DFT results

Task: estimate the PBEsol+DMFT result for wolframite-type nickel molybdate (space group #13).
Answer: theoretical E_gap 2.7 eV
When it is measured, the band gap is 1.7 eV (polycrystal, 295 K, optical reflectance edge).

Task: estimate the HSE06+D3(BJ) result for TaS2 (space group R-3m) (at 6 GPa).
Answer: theoretical E_gap 0.0 eV